DFT (PBE) gives Ta₄B₂O₁₃ in No. 2 a computed bandgap energy of 3.09 eV.
DFT (r2SCAN) gives OsRbF₆ in No. 148 a computed bandgap energy of 2.28 eV.
HSE06+D3 gives AuCsO₂ in No. 63 a computed bandgap energy of 3.42 eV.
r2SCAN+D4 gives VCuSe₃ in No. 62 a computed bandgap energy of 0.00 eV.
Experiment gives CuSrSF (P4/nmm) a band gap of 3.1 eV. r2SCAN+rVV10 gives CuSrSF in No. 129 a computed bandgap energy of 2.09 eV.
hybrid DFT (HSE06) gives Sc2PdHgSn2 in R3m a computed bandgap energy of 0.23 eV.
r2SCAN+U predicts that NiLi₂SiO₄ in No. 42 has a computed bandgap energy of 3.24 eV.
hybrid DFT (HSE06) predicts that Bi₂ZnBa₂ in No. 72 has a computed bandgap energy of 0.57 eV.
r2SCAN0 predicts that ReO3-type ZrCaF₆ has a computed bandgap energy of 10.69 eV.
r2SCAN+rVV10 gives PtSbI in No. 131 a computed bandgap energy of 0.00 eV.
DFT (r2SCAN) predicts that BeSO₄ in No. 220 has a computed bandgap energy of 7.43 eV.
HSE06+D3 gives Cd₃Sr₂I₁₀ in No. 164 a computed bandgap energy of 3.31 eV.
hybrid DFT (HSE06) predicts that Zn₂TlLiSe₄ in No. 121 has a computed bandgap energy of 1.80 eV.
hybrid DFT (HSE06) gives K6Au3Bi in Fm-3m a computed bandgap energy of 0.95 eV.
r2SCAN+rVV10 gives PdCs₂I₆ in No. 139 (without spin polarization) a computed bandgap energy of 0.46 eV.
hybrid DFT (HSE06) predicts that BaHPO4·H2O in P1 has a computed bandgap energy of 7.17 eV.